Relaxed structures from a DFT study of Au on Pb's site in PbS (Fm-3m)

They can include metastable forms and reference structures, such as a clean host or a free molecule. Learned potentials proposed many of the starting structures, and made any amorphous part.

A periodic cell (AuPb26S27, charge +1), relaxed in r2SCAN+rVV10 with forces of up to 0.17 eV/Å left:
54
Lattice="8.9129 0 -8.9129 0 8.9129 -8.9129 8.9129 8.9129 0" pbc="T T T"
S 8.931 8.919 -15.4
Pb 11.862 8.914 -14.873
S 11.887 11.872 -14.858
Pb 14.864 11.911 -14.855
Pb 11.886 14.837 -14.854
S 14.858 14.877 -14.882
Pb 5.954 5.93 -11.881
S 8.894 5.962 -11.909
Pb 2.995 8.918 -11.897
S 5.946 8.907 -11.915
S 8.901 11.859 -11.892
Pb 11.891 11.906 -11.877
S 14.849 11.867 -11.903
S 11.868 14.871 -11.882
Pb 8.926 3.014 -11.823
Pb 8.946 8.913 -11.841
S 11.818 8.91 -11.827
Pb 8.924 14.818 -11.815
S 15.391 8.913 -8.96
Pb 6.012 3.009 -8.914
Pb 11.833 3.006 -8.911
S 8.912 3.158 -8.914
Pb 8.917 5.905 -8.909
S 5.917 5.96 -8.939
S 11.888 5.962 -8.916
S 2.447 8.919 -8.9
Pb 5.985 8.912 -8.886
S 8.926 8.93 -8.905
Pb 11.865 8.915 -8.929
S 5.932 11.859 -8.934
Pb 8.926 11.934 -8.904
S 11.891 11.863 -8.911
S 8.907 14.649 -8.92
Pb 6.019 14.82 -8.915
Pb 11.819 14.818 -8.91
Au 8.916 17.81 -8.927
S 5.952 2.951 -5.968
Pb 8.924 3.001 -5.998
S 2.968 5.959 -5.951
S 5.989 8.912 -6.029
Pb 8.908 8.916 -5.952
S 11.867 8.914 -5.957
Pb 8.925 14.826 -6.014
Pb 5.941 0.004 -5.941
Pb 2.978 2.993 -5.937
Pb 5.949 5.916 -5.947
S 8.908 5.958 -5.934
S 8.916 11.863 -5.933
S 2.959 2.953 -2.965
Pb 5.952 2.985 -2.971
Pb 2.973 5.921 -2.966
S 5.928 5.951 -2.999
Pb 5.97 8.916 -2.946
S 8.891 8.912 -2.459

A periodic cell (AuPb26S27, charge -1), relaxed in r2SCAN+rVV10:
54
Lattice="8.9129 0 -8.9129 0 8.9129 -8.9129 8.9129 8.9129 0" pbc="T T T"
S 9.102 8.916 -14.853
Pb 8.97 11.878 -14.873
S 11.879 11.896 -14.914
S 14.823 14.858 -14.89
Pb 11.91 14.833 -14.85
Pb 5.801 8.917 -14.701
S 8.912 5.917 -11.957
S 11.913 8.908 -11.95
S 8.912 11.903 -11.955
Pb 11.936 5.972 -11.859
S 5.943 8.911 -11.892
Pb 11.931 11.86 -11.859
S 14.85 11.896 -11.944
S 11.884 14.842 -11.949
Pb 6.004 5.921 -11.846
Pb 2.908 8.917 -11.789
Pb 8.929 8.916 -11.833
Pb 6.005 11.915 -11.848
Pb 8.972 14.892 -11.812
S 14.822 8.912 -9.137
S 8.906 3.037 -8.967
S 5.924 5.911 -8.96
S 11.884 5.915 -8.975
S 3.064 8.905 -8.953
S 9.002 8.908 -9.026
S 5.922 11.908 -8.958
S 11.885 11.893 -8.974
S 8.91 14.775 -8.972
Pb 6.031 2.967 -8.899
Pb 8.965 5.884 -8.905
Pb 2.971 5.982 -8.907
Pb 5.931 8.914 -8.927
Pb 11.832 8.917 -8.916
Pb 2.965 11.849 -8.909
Pb 8.968 11.938 -8.901
Pb 6.032 14.868 -8.898
Au 16.82 8.915 -7.938
S 5.911 2.97 -5.976
S 2.964 5.926 -6.002
S 8.899 5.915 -5.993
Pb 0.056 5.959 -5.965
Pb 3.047 8.918 -6.024
S 5.977 8.914 -6.005
S 11.874 8.91 -5.978
S 8.899 11.908 -5.992
Pb 2.995 3 -5.935
Pb 6.006 5.932 -5.939
Pb 8.938 8.916 -5.926
Pb 6.004 11.905 -5.937
S 8.938 8.909 -3.085
S 2.973 2.975 -3.037
S 5.939 5.927 -3.033
Pb 6.052 8.921 -3.049
Pb 0.058 2.938 -2.897

A periodic cell (AuPb26S27, atomic moments summing to 0.7 μB), relaxed in r2SCAN+rVV10:
54
Lattice="8.9129 0 -8.9129 0 8.9129 -8.9129 8.9129 8.9129 0" pbc="T T T"
S 8.937 8.914 -15.269
Pb 5.983 8.914 -14.881
S 11.884 11.877 -14.861
Pb 11.887 14.844 -14.86
S 14.855 14.866 -14.882
Pb 5.957 5.93 -11.877
S 8.9 5.949 -11.911
Pb 11.885 5.939 -11.872
Pb 2.957 8.915 -11.855
S 5.94 8.91 -11.895
Pb 8.925 8.914 -11.867
S 11.829 8.912 -11.851
Pb 5.958 11.901 -11.875
S 8.903 11.873 -11.905
Pb 11.886 11.892 -11.87
S 14.844 11.871 -11.899
S 11.866 14.866 -11.889
Pb 8.92 2.978 -11.816
Pb 8.917 14.853 -11.82
S 15.252 8.91 -8.956
Pb 6.017 2.974 -8.914
Pb 11.831 2.973 -8.907
S 8.909 3.149 -8.92
S 5.92 5.95 -8.933
Pb 8.924 5.913 -8.909
S 11.89 5.95 -8.922
S 2.575 8.915 -8.899
Pb 5.957 8.913 -8.906
S 8.918 8.913 -8.916
Pb 11.899 8.917 -8.913
S 5.926 11.873 -8.93
Pb 8.929 11.915 -8.905
S 11.895 11.872 -8.918
S 8.904 14.676 -8.925
Pb 6.013 14.854 -8.916
Pb 11.825 14.857 -8.905
S 5.946 2.956 -5.967
Pb 8.928 2.971 -6
S 2.967 5.95 -5.952
Pb 2.951 8.913 -5.972
S 5.98 8.912 -6.006
S 11.867 8.916 -5.963
Pb 8.928 14.859 -6.005
Pb 2.978 2.989 -5.945
Pb 5.961 5.939 -5.946
S 8.909 5.948 -5.938
Pb 8.922 8.915 -5.933
Pb 5.962 11.89 -5.945
S 8.913 11.872 -5.934
S 2.956 2.956 -2.975
S 5.928 5.946 -2.99
Pb 5.982 8.914 -2.941
S 8.883 8.911 -2.583
Au 8.916 8.913 -0.009

A periodic cell (AuPb26S27, charge -1), relaxed in r2SCAN+rVV10:
54
Lattice="8.9129 0 -8.9129 0 8.9129 -8.9129 8.9129 8.9129 0" pbc="T T T"
Pb 11.879 11.899 -17.772
Pb 14.932 14.908 -17.765
Pb 6.044 8.932 -14.911
Pb 8.924 11.856 -14.858
S 11.816 11.912 -14.871
S 14.786 14.852 -14.871
Pb 8.924 6.003 -14.85
S 8.867 8.914 -14.77
Pb 11.809 8.939 -14.791
Pb 14.89 11.879 -14.809
Pb 11.897 14.857 -14.83
S 8.861 5.927 -11.912
S 5.93 8.926 -11.892
Pb 8.903 8.929 -11.897
S 11.82 8.924 -11.859
S 8.857 11.929 -11.925
S 14.786 11.91 -11.889
S 11.842 14.869 -11.924
Pb 8.945 2.985 -11.799
Pb 5.985 5.946 -11.831
Pb 11.893 5.95 -11.816
Pb 14.783 8.937 -11.775
Pb 5.986 11.927 -11.829
Pb 11.888 11.921 -11.821
Pb 8.936 14.89 -11.788
Pb 6.029 2.939 -8.851
S 8.855 3.014 -8.928
S 5.864 5.926 -8.921
Pb 8.93 5.888 -8.865
S 11.825 5.935 -8.934
Pb 2.945 5.987 -8.864
Pb 5.999 8.927 -8.9
Pb 11.904 8.928 -8.886
S 14.735 8.918 -8.897
S 5.869 11.916 -8.928
Pb 8.934 11.936 -8.869
S 11.839 11.923 -8.935
S 8.844 14.763 -8.919
S 8.803 8.893 -8.832
S 2.97 8.938 -8.745
S 5.872 2.984 -5.952
S 2.905 5.94 -5.956
S 8.847 5.916 -5.957
Pb 8.922 8.925 -5.997
S 11.844 8.924 -5.962
S 8.848 11.906 -5.954
Pb 2.992 3.011 -5.919
Pb 5.977 5.986 -5.884
S 5.865 8.918 -5.922
Pb 3.122 0.016 -3.111
S 2.937 2.983 -3.018
S 5.873 5.938 -2.973
S 8.683 8.929 -3.014
Au 0.958 0.06 -1.005

A periodic cell (AuPb26S27, charge -1), relaxed in r2SCAN+rVV10 with forces of up to 0.14 eV/Å left:
54
Lattice="8.9129 0 -8.9129 0 8.9129 -8.9129 8.9129 8.9129 0" pbc="T T T"
Pb 8.911 5.992 -14.899
Pb 11.832 8.898 -14.854
S 8.896 8.916 -14.758
S 11.873 11.892 -14.843
S 14.84 14.844 -14.836
Pb 5.958 5.932 -11.885
S 8.92 5.923 -11.884
Pb 11.871 5.939 -11.873
S 5.934 8.913 -11.883
Pb 8.904 8.902 -11.918
S 11.883 8.902 -11.884
Pb 5.95 11.876 -11.867
S 8.909 11.902 -11.874
Pb 11.881 11.867 -11.88
S 14.844 11.895 -11.876
S 11.903 14.831 -11.901
Pb 8.909 2.944 -11.826
Pb 14.853 8.9 -11.832
Au 9.716 17.273 -9.713
Pb 5.995 2.918 -8.902
Pb 11.824 2.944 -8.91
S 8.901 3.097 -8.903
Pb 2.991 5.913 -8.902
S 5.935 5.925 -8.894
Pb 8.914 5.915 -8.921
S 11.887 5.921 -8.92
Pb 14.897 5.994 -8.911
Pb 5.973 8.916 -8.931
Pb 11.916 8.902 -8.908
S 14.754 8.919 -8.896
S 5.919 11.911 -8.901
Pb 8.902 11.917 -8.895
S 11.873 11.898 -8.91
S 8.891 14.939 -8.893
S 2.984 8.93 -8.818
S 8.815 9.019 -8.816
Pb 5.999 0.004 -5.999
Pb 8.903 2.917 -5.997
Pb 11.883 5.93 -5.961
Pb 8.929 8.924 -5.975
Pb 5.95 11.86 -5.95
S 5.923 2.988 -5.926
S 2.965 5.921 -5.934
S 8.896 5.925 -5.933
Pb 5.945 5.959 -5.948
S 5.907 8.914 -5.907
S 11.883 8.91 -5.936
S 8.898 11.912 -5.919
Pb 11.869 11.877 -5.95
Pb 3.011 0.001 -3.014
S 2.969 2.972 -2.97
S 5.936 5.923 -2.964
Pb 8.9 5.912 -2.996
S 8.819 8.929 -2.982

A periodic cell (AuPb63S64, charge -1), relaxed in r2SCAN+rVV10:
128
Lattice="-11.8838 0 11.8838 0 11.8838 11.8838 -11.8838 11.8838 0" pbc="T T T"
Pb -5.918 5.947 0.028
Pb -8.945 8.969 0.035
Au -12.908 11.885 1.078
Pb -5.929 2.998 3
S -2.959 2.96 3.02
S -5.905 5.947 3.003
Pb -2.938 5.933 3.002
Pb -8.891 5.951 2.993
Pb -11.854 8.935 2.972
S -8.878 8.904 2.999
S -11.647 11.885 3.021
Pb -15 11.885 3.175
Pb -8.895 2.976 5.979
S -5.914 2.973 5.975
Pb -11.848 5.937 5.981
S -8.877 5.945 5.971
Pb -5.915 5.948 5.979
S -2.939 5.946 5.969
Pb -14.822 8.89 5.991
S -11.856 8.913 5.963
Pb -8.889 8.929 5.965
S -5.91 8.914 5.971
Pb -17.853 11.885 6.029
S -14.832 11.885 6.002
Pb -11.85 11.885 6.049
S -8.874 11.885 5.964
Pb -8.89 14.841 5.965
Pb -14.822 14.881 5.991
S -11.856 14.857 5.963
S -8.881 2.971 8.943
S -11.848 5.94 8.933
S -5.908 5.943 8.941
S -14.823 8.914 8.949
S -8.877 8.911 8.938
S -2.936 8.905 8.939
S -17.797 11.885 8.94
S -11.853 11.885 8.895
Pb -8.867 11.885 8.927
S -5.908 11.885 8.932
S -14.823 14.856 8.949
S -8.877 14.858 8.938
S -11.849 17.829 8.934
Pb -11.854 2.918 9.012
Pb -14.812 5.934 8.954
Pb -8.886 5.94 8.951
Pb -17.8 8.911 8.958
Pb -11.847 8.901 8.96
Pb -5.901 8.928 8.953
Pb -20.83 11.885 9.01
Pb -14.836 11.884 8.982
Pb -5.901 14.842 8.954
Pb -17.8 14.86 8.958
Pb -11.847 14.87 8.959
Pb -14.813 17.835 8.954
Pb -8.885 17.829 8.951
Pb -11.854 20.852 9.012
S -2.967 11.884 11.698
Pb -14.788 2.953 11.917
S -11.847 3.037 11.906
S -14.821 5.931 11.909
Pb -11.851 5.894 11.914
S -8.871 5.939 11.911
S -17.792 8.906 11.914
Pb -14.815 8.909 11.913
S -11.848 8.934 11.903
Pb -8.895 8.898 11.909
S -5.91 8.913 11.916
S -20.69 11.885 11.907
Pb -17.836 11.885 11.909
S -14.765 11.885 11.885
Pb -11.856 11.884 11.913
S -8.839 11.884 11.91
Pb -5.99 11.886 11.912
Pb -20.829 14.801 11.919
S -11.848 14.834 11.904
S -17.792 14.862 11.914
Pb -14.816 14.861 11.914
Pb -8.894 14.871 11.909
S -5.909 14.857 11.917
Pb -17.801 17.822 11.912
S -14.82 17.838 11.909
S -8.87 17.83 11.911
Pb -11.85 17.877 11.915
S -11.848 20.733 11.905
Pb -14.788 20.818 11.917
Pb -20.701 11.886 14.812
S -11.83 11.885 14.82
S -11.847 5.931 14.884
Pb -17.785 8.918 14.877
S -14.821 8.9 14.881
Pb -11.851 8.908 14.88
S -8.887 8.914 14.885
S -17.721 11.885 14.881
Pb -14.809 11.885 14.866
Pb -8.923 11.885 14.897
S -5.945 11.885 14.89
Pb -23.738 14.836 14.856
S -20.762 14.866 14.883
Pb -17.785 14.853 14.876
S -14.822 14.87 14.882
Pb -11.852 14.862 14.88
S -8.887 14.856 14.886
Pb -20.774 17.819 14.878
S -17.789 17.823 14.887
Pb -14.821 17.837 14.885
S -11.847 17.839 14.884
Pb -17.813 20.772 14.885
S -14.843 20.811 14.904
Pb -14.813 8.916 17.847
S -11.853 8.908 17.844
Pb -17.789 11.884 17.848
S -14.822 11.885 17.775
Pb -14.812 14.854 17.846
S -11.853 14.862 17.845
Pb -11.847 11.885 17.895
S -8.883 11.885 17.853
S -17.794 14.856 17.855
Pb -23.731 17.832 17.865
S -20.761 17.825 17.855
Pb -17.799 17.822 17.863
S -14.823 17.824 17.852
Pb -20.778 20.794 17.862
S -17.798 20.797 17.859
S -11.849 11.884 20.749
Pb -14.751 11.885 20.757
S -14.82 14.865 20.823
S -17.791 17.826 20.825
S -20.765 20.799 20.827

A periodic cell (AuPb63S64, charge -1), relaxed in r2SCAN+rVV10:
128
Lattice="-11.8838 0 11.8838 0 11.8838 11.8838 -11.8838 11.8838 0" pbc="T T T"
Pb -11.848 8.972 2.944
Pb -14.748 11.886 2.933
Pb -5.896 2.976 2.988
S -2.934 2.972 3.005
S -5.909 5.944 3.006
Pb -8.886 5.955 2.992
S -8.88 8.911 3.001
S -11.858 11.885 3.082
Pb -8.959 11.888 3.068
Pb -17.736 11.888 5.92
Pb -11.86 11.887 5.932
Pb -8.874 2.995 5.955
S -5.902 2.976 5.968
S -8.874 5.947 5.977
Pb -5.896 5.949 5.97
S -2.935 5.944 5.977
Pb -11.85 5.952 5.968
Pb -14.803 8.911 5.966
S -11.846 8.911 5.973
Pb -8.886 8.92 5.978
S -5.908 8.916 5.975
S -14.823 11.886 5.963
S -8.878 11.888 6.046
Pb -5.916 11.888 5.982
Pb -14.802 14.861 5.967
S -11.844 14.861 5.973
Pb -8.884 14.856 5.979
Pb -20.59 11.886 8.769
S -8.857 2.963 8.925
S -11.852 5.932 8.941
Pb -8.877 5.937 8.947
S -5.91 5.948 8.944
Pb -17.772 8.895 8.945
S -14.814 8.91 8.941
Pb -11.846 8.913 8.949
S -8.873 8.906 8.941
S -2.936 8.909 8.946
S -17.752 11.887 8.928
Pb -14.777 11.886 8.929
S -5.992 11.887 8.939
Pb -17.77 14.879 8.943
S -14.811 14.862 8.941
S -8.872 14.87 8.941
S -11.853 17.838 8.94
Pb -11.843 2.956 8.977
Pb -14.807 5.932 8.957
Pb -5.909 8.92 8.956
S -11.87 11.885 8.995
Pb -8.901 11.886 8.966
Pb -3.012 11.887 9.026
Pb -11.845 14.859 8.95
Pb -5.908 14.854 8.955
Pb -14.807 17.84 8.957
Pb -11.845 20.821 8.979
Au -22.684 11.892 10.85
Pb -14.749 2.917 11.916
S -11.861 3.034 11.914
Pb -17.78 5.938 11.922
S -14.83 5.937 11.919
Pb -11.845 5.896 11.917
S -8.872 5.935 11.92
Pb -20.788 8.937 11.911
S -17.8 8.917 11.912
Pb -14.804 8.897 11.921
S -11.859 8.941 11.914
Pb -8.877 8.916 11.913
S -5.913 8.909 11.913
Pb -17.716 11.888 11.9
S -14.867 11.884 11.921
Pb -11.837 11.886 11.902
S -8.932 11.887 11.927
Pb -5.867 11.886 11.928
S -3.027 11.885 11.914
Pb -20.785 14.841 11.911
S -11.854 14.828 11.915
S -17.796 14.857 11.911
Pb -14.8 14.873 11.92
Pb -8.876 14.859 11.914
S -5.911 14.864 11.912
Pb -17.778 17.836 11.921
S -14.831 17.833 11.919
S -8.872 17.84 11.92
Pb -11.847 17.875 11.915
S -11.863 20.731 11.916
Pb -14.752 20.855 11.917
S -20.747 11.887 12.123
Pb -8.864 11.887 14.84
Pb -23.73 14.802 14.825
Pb -14.811 5.937 14.884
S -11.85 5.938 14.9
Pb -17.798 8.927 14.881
S -14.824 8.911 14.894
Pb -11.853 8.899 14.874
S -8.875 8.913 14.879
S -17.809 11.887 14.884
Pb -14.839 11.886 14.906
S -11.865 11.886 14.927
S -5.904 11.887 14.888
Pb -17.796 14.848 14.883
S -20.763 14.863 14.884
S -14.822 14.861 14.894
Pb -11.851 14.873 14.872
S -8.873 14.86 14.878
Pb -20.768 17.82 14.877
S -17.792 17.829 14.89
Pb -14.81 17.834 14.884
S -11.85 17.833 14.9
Pb -17.781 20.797 14.872
S -14.82 20.8 14.889
Pb -11.835 11.885 17.78
S -8.865 11.887 17.811
Pb -20.761 20.78 17.84
Pb -14.81 8.928 17.87
S -11.845 8.915 17.858
S -14.823 11.886 17.869
Pb -14.809 14.845 17.87
S -17.79 14.858 17.858
S -11.843 14.856 17.857
Pb -23.734 17.822 17.853
S -20.757 17.827 17.861
Pb -17.78 17.825 17.854
S -14.819 17.828 17.861
S -17.787 20.799 17.852
S -12.075 11.886 20.8
S -14.818 14.863 20.829
Pb -20.763 17.837 20.833
S -17.794 17.826 20.828
S -20.743 20.814 20.809

A periodic cell (AuPb63S64, charge -1), relaxed in r2SCAN+rVV10:
128
Lattice="-11.8838 0 11.8838 0 11.8838 11.8838 -11.8838 11.8838 0" pbc="T T T"
Pb -2.913 2.915 0.005
Pb -5.924 5.928 0.002
Pb -8.893 8.896 0.005
Pb -2.911 0.008 2.911
Pb -0.004 2.915 2.914
Pb -11.882 8.985 2.92
Pb -5.936 2.97 2.965
S -2.975 2.976 2.976
S -5.947 5.947 2.974
Pb -8.925 5.951 2.974
S -8.912 8.914 2.966
S -11.892 11.891 3.049
Pb -8.976 11.883 2.976
Pb -5.919 0.001 5.919
Pb -8.921 2.979 5.944
S -5.944 2.974 5.945
Pb -2.965 2.97 5.937
S -8.914 5.945 5.948
Pb -5.942 5.943 5.942
S -2.975 5.947 5.947
Pb -0.002 5.928 5.924
Pb -11.887 5.951 5.943
Pb -14.84 8.921 5.934
S -11.88 8.917 5.947
Pb -8.922 8.922 5.943
S -5.941 8.914 5.941
S -14.863 11.888 5.945
Pb -11.896 11.889 5.901
Pb -5.949 11.886 5.949
Pb -8.923 14.848 5.942
S -11.887 14.866 5.947
S -8.914 11.885 5.981
Pb -8.872 0.01 8.872
S -8.915 2.964 8.916
Pb -5.944 2.979 8.921
Pb -14.846 5.938 8.922
Pb -8.923 5.942 8.923
S -5.949 5.946 8.914
S -11.889 5.953 8.91
Pb -2.974 5.951 8.924
S -14.848 8.917 8.908
Pb -11.886 8.918 8.912
S -8.908 8.908 8.908
Pb -5.943 8.921 8.922
S -2.966 8.914 8.912
Pb -0.004 8.896 8.894
S -17.83 11.885 8.906
Pb -14.837 11.887 8.903
Pb -8.922 11.889 8.922
S -5.981 11.886 8.914
Pb -11.887 14.849 8.912
Pb -5.941 14.848 8.924
S -14.862 14.864 8.915
S -8.914 14.857 8.915
S -11.887 17.841 8.913
Pb -11.886 2.936 8.969
S -11.897 11.898 8.969
Pb -2.976 11.883 8.976
Pb -8.969 2.936 11.886
S -11.892 3.049 11.892
S -14.868 5.944 11.888
Pb -11.884 5.903 11.887
S -8.911 5.954 11.888
Pb -5.943 5.951 11.887
S -17.821 8.914 11.88
Pb -14.838 8.905 11.884
Pb -8.912 8.918 11.886
S -5.948 8.918 11.88
S -11.888 8.971 11.887
Pb -2.919 8.985 11.882
Pb -17.783 11.883 11.875
S -14.905 11.89 11.898
Pb -11.877 11.894 11.875
S -8.971 11.899 11.897
Pb -5.901 11.887 11.896
S -3.05 11.891 11.892
Pb -8.911 14.85 11.887
S -17.837 14.863 11.887
Pb -14.862 14.878 11.894
S -11.895 14.903 11.898
S -5.946 14.866 11.888
S -14.866 17.843 11.888
S -8.915 17.841 11.886
Pb -11.888 17.856 11.885
S -11.894 20.855 11.895
S -20.797 11.909 11.997
Pb -8.922 5.939 14.845
Pb -11.884 8.906 14.838
S -8.908 8.917 14.848
Pb -5.935 8.922 14.84
Pb -8.904 11.888 14.837
Pb -14.849 17.841 14.85
Pb -14.851 5.939 14.85
S -11.888 5.945 14.868
Pb -17.831 8.926 14.854
S -14.859 8.914 14.859
S -17.841 11.889 14.86
Pb -14.87 11.894 14.871
S -11.898 11.893 14.905
S -5.945 11.889 14.863
Pb -17.839 14.85 14.852
S -20.802 14.864 14.859
S -14.867 14.869 14.867
Pb -11.894 14.878 14.863
S -8.914 14.864 14.862
S -17.831 17.832 14.857
S -11.888 17.844 14.864
S -14.854 20.808 14.853
Pb -14.854 8.926 17.83
S -11.88 8.912 17.821
S -14.86 11.888 17.841
Pb -11.875 11.881 17.783
S -8.906 11.885 17.83
Pb -14.851 14.849 17.84
S -17.832 14.857 17.833
S -11.887 14.861 17.839
S -20.796 17.826 17.828
Pb -17.823 17.822 17.823
S -14.857 17.832 17.831
Pb -20.788 20.788 17.817
S -17.821 20.795 17.821
S -11.998 11.91 20.797
S -14.859 14.864 20.803
Pb -20.792 17.826 20.792
S -17.829 17.826 20.796
S -20.777 20.79 20.777
Pb -17.817 20.788 20.789
Au -22.943 23.227 22.942

A periodic cell (AuPb26S27, charge -1), relaxed in r2SCAN+rVV10 with forces of up to 0.10 eV/Å left:
54
Lattice="8.9129 0 -8.9129 0 8.9129 -8.9129 8.9129 8.9129 0" pbc="T T T"
Au 9.646 9.654 -17.089
S 8.862 8.863 -14.881
S 11.884 11.904 -14.854
S 14.839 14.842 -14.858
Pb 8.909 11.905 -14.811
S 8.902 5.915 -11.911
Pb 5.955 5.951 -11.871
Pb 11.871 5.961 -11.88
S 5.921 8.903 -11.903
Pb 8.887 8.908 -11.857
S 11.886 8.911 -11.917
Pb 5.959 11.883 -11.868
S 8.906 11.891 -11.907
Pb 11.892 11.883 -11.861
S 14.842 11.885 -11.896
S 11.881 14.842 -11.9
Pb 14.927 8.918 -11.813
Pb 8.916 14.907 -11.823
S 8.852 2.945 -8.974
S 8.823 8.812 -9.002
S 2.943 8.864 -8.962
Pb 5.979 2.927 -8.895
S 5.915 5.916 -8.924
Pb 8.907 5.949 -8.919
S 11.875 5.915 -8.928
Pb 5.968 8.908 -8.938
Pb 11.919 8.922 -8.894
S 14.76 8.902 -8.915
Pb 3.013 11.906 -8.917
S 5.92 11.89 -8.921
Pb 8.93 11.911 -8.897
S 11.87 11.888 -8.925
S 8.896 14.73 -8.928
Pb 6.003 14.908 -8.91
Pb 11.822 14.885 -8.906
Pb 5.979 0.008 -5.986
S 2.962 5.925 -5.951
S 8.897 5.913 -5.95
Pb 5.947 5.96 -5.954
S 11.862 8.916 -5.963
S 8.9 11.888 -5.956
Pb 8.922 14.885 -6.002
Pb 2.973 2.972 -5.942
S 5.919 2.98 -5.943
Pb 11.885 5.961 -5.94
Pb 3.021 8.905 -5.891
S 5.907 8.909 -5.94
Pb 8.933 8.921 -5.906
Pb 5.966 11.882 -5.934
S 8.91 8.902 -3.063
S 2.971 2.98 -2.993
S 5.929 5.929 -2.984
Pb 0.017 2.928 -2.934
Pb 11.838 8.919 -2.935

A periodic cell (AuPb63S64, charge -1), relaxed in r2SCAN+rVV10:
128
Lattice="-11.8838 0 11.8838 0 11.8838 11.8838 -11.8838 11.8838 0" pbc="T T T"
Pb -5.938 5.938 0.008
Pb -5.934 2.964 2.974
S -2.96 2.967 2.98
S -5.939 5.939 2.98
Pb -2.967 5.937 2.969
S -8.907 8.914 2.977
S -11.921 11.834 2.951
Pb -8.88 11.876 3.005
Pb -11.88 14.876 3.004
S -5.935 2.972 5.949
Pb -11.877 5.938 5.946
S -8.905 5.939 5.945
S -2.966 5.94 5.948
Pb -14.841 8.918 5.94
S -11.878 8.907 5.938
Pb -8.913 8.911 5.947
S -5.936 8.912 5.949
S -14.853 11.881 5.943
S -8.905 11.884 5.938
Pb -14.846 14.847 5.95
S -11.874 14.855 5.944
Pb -8.91 2.964 5.95
Pb -5.933 5.945 5.951
Pb -17.818 11.883 5.951
Pb -11.885 11.884 5.964
Pb -5.912 11.883 5.973
Pb -11.876 17.843 5.969
S -8.904 2.967 8.924
Pb -14.839 5.929 8.929
S -11.877 5.927 8.91
Pb -8.915 5.937 8.917
S -5.936 5.939 8.918
Pb -17.828 8.918 8.926
S -14.858 8.903 8.91
Pb -11.881 8.896 8.906
S -8.904 8.904 8.913
Pb -5.925 8.921 8.927
S -2.965 8.91 8.919
S -17.825 11.881 8.915
Pb -14.859 11.876 8.909
S -11.871 11.875 8.867
Pb -8.896 11.881 8.935
S -5.931 11.882 8.914
Pb -17.818 14.847 8.922
Pb -5.927 14.844 8.935
S -14.852 14.855 8.917
Pb -11.875 14.861 8.933
S -8.903 14.854 8.924
Pb -14.839 17.833 8.929
S -11.878 17.823 8.909
Pb -8.914 17.829 8.93
Pb -2.901 11.881 8.983
Pb -11.877 20.857 8.979
S -11.923 2.961 11.845
S -20.817 11.835 11.848
S -14.859 5.928 11.891
S -8.905 5.933 11.89
Pb -11.878 5.96 11.89
S -17.829 8.907 11.89
Pb -14.862 8.897 11.887
S -11.888 8.865 11.88
Pb -8.902 8.928 11.888
S -5.94 8.903 11.89
Pb -17.805 11.884 11.883
S -14.901 11.876 11.896
Pb -11.881 11.877 11.888
S -8.964 11.871 11.87
Pb -5.891 11.879 11.898
S -3.037 11.877 11.888
S -11.888 14.795 11.88
Pb -8.909 14.845 11.891
Pb -2.936 14.791 11.896
Pb -20.765 14.876 11.888
S -17.824 14.855 11.894
Pb -14.835 14.861 11.893
S -5.952 14.853 11.893
Pb -17.799 17.843 11.892
S -14.86 17.823 11.89
S -8.905 17.807 11.889
Pb -11.88 17.867 11.888
S -11.884 20.725 11.884
Pb -8.967 20.827 11.892
Pb -14.788 20.857 11.891
Au -23.037 12.627 12.615
S -11.898 11.87 14.805
Pb -2.929 11.883 14.802
Pb -11.876 20.826 14.801
S -11.878 5.933 14.864
Pb -17.821 8.911 14.855
S -14.855 8.904 14.864
Pb -11.88 8.928 14.866
S -8.908 8.917 14.86
Pb -5.933 8.921 14.855
S -17.83 11.884 14.863
Pb -14.833 11.881 14.872
Pb -8.915 11.881 14.853
S -5.958 11.883 14.864
Pb -11.877 14.845 14.859
S -20.777 14.87 14.875
Pb -17.811 14.86 14.871
S -14.844 14.854 14.865
S -8.903 14.855 14.865
Pb -20.784 17.831 14.868
S -17.819 17.827 14.864
Pb -14.838 17.829 14.854
S -11.879 17.807 14.863
Pb -8.914 17.825 14.854
S -14.852 20.792 14.857
Pb -14.841 8.921 17.843
S -11.878 8.903 17.828
Pb -8.913 8.921 17.835
S -14.854 11.882 17.837
S -8.904 11.883 17.81
Pb -14.833 14.844 17.841
Pb -20.781 14.86 17.841
S -17.815 14.856 17.837
S -11.875 14.853 17.816
S -20.787 17.827 17.833
Pb -17.814 17.831 17.838
S -14.848 17.822 17.831
S -17.822 20.796 17.83
Pb -11.871 11.879 17.877
S -11.88 11.877 20.731
Pb -8.966 11.883 20.839
S -14.848 14.849 20.803
Pb -11.872 14.79 20.832
S -17.821 17.822 20.804
S -20.795 20.792 20.799

A periodic cell (AuPb26S27, charge -1), relaxed in HSE06:
54
Lattice="8.9129 0 -8.9129 0 8.9129 -8.9129 8.9129 8.9129 0" pbc="T T T"
S 9.098 8.912 -14.855
Pb 8.97 11.875 -14.866
S 11.874 11.894 -14.919
S 14.82 14.851 -14.895
Pb 11.913 14.834 -14.843
Pb 5.798 8.918 -14.699
S 8.911 5.92 -11.956
S 8.91 11.9 -11.956
Pb 11.935 5.972 -11.854
S 5.937 8.909 -11.906
S 11.909 8.908 -11.949
Pb 11.932 11.862 -11.854
S 14.85 11.894 -11.948
S 11.874 14.843 -11.945
Pb 6.002 5.921 -11.847
Pb 2.912 8.918 -11.789
Pb 8.929 8.915 -11.819
Pb 6.004 11.915 -11.847
Pb 8.969 14.886 -11.807
S 14.833 8.909 -9.129
S 8.904 3.072 -8.97
S 5.921 5.909 -8.967
S 11.88 5.916 -8.98
S 3.115 8.907 -8.955
S 9.003 8.909 -9.024
S 5.918 11.911 -8.965
S 11.88 11.894 -8.979
S 8.903 14.748 -8.973
Pb 6.029 2.967 -8.895
Pb 8.961 5.893 -8.901
Pb 2.969 5.977 -8.902
Pb 5.937 8.916 -8.922
Pb 11.821 8.919 -8.91
Pb 2.965 11.856 -8.902
Pb 8.965 11.934 -8.897
Pb 6.027 14.865 -8.896
Au 16.831 8.915 -7.943
S 5.907 2.972 -5.981
S 2.961 5.926 -6.005
S 8.9 5.91 -5.997
Pb 0.058 5.959 -5.955
Pb 3.037 8.918 -6.017
S 5.984 8.912 -6.012
S 11.89 8.909 -5.974
S 8.9 11.91 -5.996
Pb 2.999 2.998 -5.928
Pb 6.016 5.936 -5.944
Pb 8.937 8.917 -5.929
Pb 6.014 11.9 -5.942
S 8.938 8.91 -3.125
S 2.962 2.973 -3.032
S 5.938 5.927 -3.036
Pb 6.047 8.92 -3.036
Pb 0.056 2.947 -2.893
